DFT results

PBEsol gives Nb3BaO6 [R3m, rhombohedral] a density of states within about 0.2 eV of the Fermi level of 0.335 states/eV per atom.

PBEsol predicts that RuTiSr2O6 [P4/mmm, tetragonal] (at 6 GPa) (remark: doubtful) has a net magnetic moment of 0.0 μB/atom.

AM05 predicts that NiPd2CoGe4 [Pm, monoclinic] (-1% biaxial strain in the (001) plane) has a density of states within about 0.2 eV of the Fermi level of 0.321 states/eV per atom.

LDA gives HgCdTe2 [P3m1, trigonal] a volume of 33 Å³/atom.

PBE gives GeSi5N8 [Pm] (+3% uniaxial strain along [010]) a lattice constant a of 7.674 Å, a lattice constant b of 3.044 Å, a lattice constant c of 7.697 Å, a density of 3.459 g/cm³, a mean distance to the nearest neighbour of 1.752 Å and a shortest distance from N to its first shell of neighbours of 1.726 Å.

rev-vdW-DF2 gives Ge4SSeTe2 [Pm, monoclinic] (at 3 GPa) a volume of 23 Å³/atom.

HSE06@PBE gives Y2GeSiO7 [Cm, monoclinic] (+2% biaxial strain in the (001) plane) a calculated band gap of 6.1 eV.

r2SCAN predicts that Ni3Hf [P63/mmc, hexagonal] has a formation energy of -0.5 eV/atom.

PBE predicts that CoP3 skutterudite (-0.75% biaxial strain in the (111) plane) (remark: doubtful) has a density of states within about 0.4 eV of the Fermi level of 0.050 states/eV per atom.

PBE gives HfZrSr2O6 [Pmm2, orthorhombic] (remark: doubtful) a hole mass (harmonic mean over directions) of 1.536 m_e.

PBE gives KNaZn2F6 [Fm-3m] (+3% uniaxial strain along [001], other dimensions held) a mean distance to the nearest neighbour of 2.230 Å, a shortest distance from K to its first shell of neighbours of 2.897 Å and a longest distance from K to its first shell of neighbours of 2.940 Å.

PBE gives cubic ZrMnF6 [Fm-3m, cubic] a largest spin moment on one atom of 4.590 μB.

PBE+D3(BJ) gives Nb3SnS8 [R3m] a density of states within about 0.4 eV of the Fermi level of 0.522 states/eV per atom.

PBEsol predicts that γ-Ni (-2.25% uniaxial strain along [110]) has a density of 9.474 g/cm³, a mean distance to the nearest neighbour of 2.395 Å, a shortest distance from Ni to its first shell of neighbours of 2.395 Å, a longest distance from Ni to its first shell of neighbours of 2.451 Å and a mean transverse strain of 0.623 %. When unstrained Ni (cubic, Fm-3m) is measured, the density is 8.9 g/cm³ (293 K).

PBEsol predicts that CdTl2GeTe4 [I-42m, tetragonal] (+2% uniaxial strain along [001], other dimensions held) has a calculated band gap of 0.0 eV.

PBE predicts that Al3In2CuO8 [Cm, monoclinic] (-0.8% biaxial strain in the (001) plane) has a net magnetic moment of 0.0 μB/atom.

PBEsol predicts that ZnCu2Ni [P4/mmm, tetragonal] (at 1.5 GPa) has a volume of 11 Å³/atom. As measured, ZnCu2Ni (P4/mmm) at ambient pressure has a volume of 12.01 Å³/atom (diffraction).

GFN1-xTB (tight binding) predicts that zinc-blende GaP [F-43m, cubic] has a volume of 23 Å³/atom. As measured, it has a volume of 20.24 Å³/atom (diffraction).

r2SCAN predicts that InBNSb [Cm, monoclinic] has a calculated band gap of 0.0 eV.

PBE gives ZnCdO2 [P-6m2, hexagonal] (on the lattice of MgZnO2) an elastic constant C11 of 272.4 GPa, an elastic constant C12 of 332.3 GPa, an elastic constant C13 of 178.1 GPa, an elastic constant C33 of 422.1 GPa and an elastic constant C44 of 31.18 GPa.

PBEsol predicts that ZrSi3Ge4 [P3m1, trigonal] has a formation energy of 0.2 eV/atom.

SCAN predicts that B7N2P3As2 [Imm2, orthorhombic] (remark: doubtful: it includes the strain energy of another functional's geometry) has a formation energy of -0.2 eV/atom.

PBEsol predicts that Ni3Co3P2As4 [Cm, monoclinic] has a volume of 13 Å³/atom.

PBE gives PtSr2SeO6 [C2/m, monoclinic] (on the lattice of Sr2PtTeO6) a calculated band gap of 1.9 eV.